First-principles data

optB86b-vdW run on Pb₂O₃ (R3c, #161) finished: volume per atom = 16 Å³/atom; vs expt.: Pb2O3 (P21/c): volume = 15.28 Å³/atom (diffraction)
r²SCAN run on L12 TaCo3 (Pm-3m) finished: volume per atom = 12 Å³/atom; vs expt.: volume = 12.36 Å³/atom (diffraction)
r2SCAN+rVV10 run on TaTe (P4/nmm, #129) finished: volume per atom = 24 Å³/atom
r²SCAN run on MgTeS₃O₁₂ (R3, #146) finished: volume per atom = 15 Å³/atom